According to HSE06, CdMgZn3STe4 [Cm] has a computed band gap of 2.07 eV.
According to MS0, TiGa₂ [Cmmm, No. 65] has a computed band gap of 0.00 eV.
According to LDA (VWN), PtTe₂ [P3̄m1, No. 164] (+2.25% shear strain between [1-100] and [11-20]) has a computed band gap of 0.00 eV. Experimentally, PtTe2 (1T monolayer, P-3m1) has a band gap of 0.51 eV (monolayer, film, scanning tunneling spectroscopy).
At the r²SCAN level, Hf₂ZrGa₃Al₆ [Fmmm, No. 69] (+1.6% biaxial strain in the (001) plane, other dimensions held) shows a computed band gap of 0.00 eV.
According to DD-r2SCANH, KTlAgTaSe4 [I222] (on the lattice of KTlInTaSe4) has a computed band gap of 2.55 eV.
According to HSE12s, TaIr₂Ni [P4/mmm, No. 123] has a computed band gap of 0.00 eV.
According to HSE06, Sn₅C [P3m1, No. 156] has a computed band gap of 0.00 eV.
According to HSE06, Y₂ScInN₄ [Cmmm, No. 65] (+1.2% biaxial strain in the (001) plane) has a computed band gap of 1.84 eV.
At the mTASK level, Lu₂Si₂O₇ [C2/m, No. 12] (-3% biaxial strain in the (100) plane) shows a computed band gap of 7.81 eV. Experimentally, unstrained Lu2Si2O7 (C2/m) has an optical gap of 7.15 eV (10 K, exciton peak in synchrotron VUV luminescence excitation).
At the LDA level, BaCO₃ [Imm2, No. 44] shows a computed band gap of 4.23 eV.
At the r²SCAN level, GeZr₂S₃Se₃ [P3m1, No. 156] (-1.5% biaxial strain in the (10-10) plane) (remark: doubtful: the gap is so narrow that the bands may be crossed or inverted) shows a computed band gap of 0.09 eV.
At the GW (G0W0 from r2SCAN) level, ordered MgTe₀.₂₅Se₀.₇₅ [P6₃mc, No. 186] shows a computed band gap of 4.04 eV.
At the HSE06 level, Cu₂Zn₃ [R3̄m, No. 166] (on the lattice of Pd2Zn3) shows a computed band gap of 0.00 eV.
According to PBEsol, Cs5AuO2Te [P4/mmm] has a computed band gap of 1.19 eV.
According to HSEsol+SOC, SrSF [C2/m, No. 12] has a computed band gap of 3.90 eV.
According to HSE06, MgSe [R3m] (-1.6% uniaxial strain along [1-100]) has a computed band gap of 3.66 eV. Experiment gives unstrained MgSe (zinc blende, F-43m) a band gap of 4.05 eV (300 K).